Computed values

formula	symmetry	method	result	measured
Au3Ag4Pd2In3	#156	r²SCAN	volumetric mass density 11.93 g/cm^3; ⟨d_NN⟩ 2.828 angstrom; unit-cell edge length a 3.053 angstrom; unit-cell edge length c 27.23 angstrom; ⟨d⟩ from the Pd site to its 12 NNs 2.914 angstrom	-
zircon-type ytterbium arsenate	-	GGA-PBEsol	volume per atom 12.5 A^3/atom	volume 12.64 Å³/atom (293 K, diffraction)
BaSm2Se3	#164	GGA-PBEsol	volumetric mass density 6.453 g/cm^3; ⟨d_NN⟩ 3.035 angstrom; unit-cell edge length a 4.316 angstrom; unit-cell edge length c 10.77 angstrom; ⟨d⟩ from the Sm site to its 6 NNs 3.004 angstrom	-
Zr2CoPtCu2In2	#115	r²SCAN	stiffness matrix element C13 124.5 GPa; stiffness matrix element C33 173.5 GPa; stiffness matrix element C44 82.03 GPa; highest spin magnetic moment among all atomic sites 1.689 μ_B; Poisson's ratio ν_H in the Hill approximation 0.337; longitudinal sound velocity v_l (polycrystalline) 4.587 km s⁻¹	-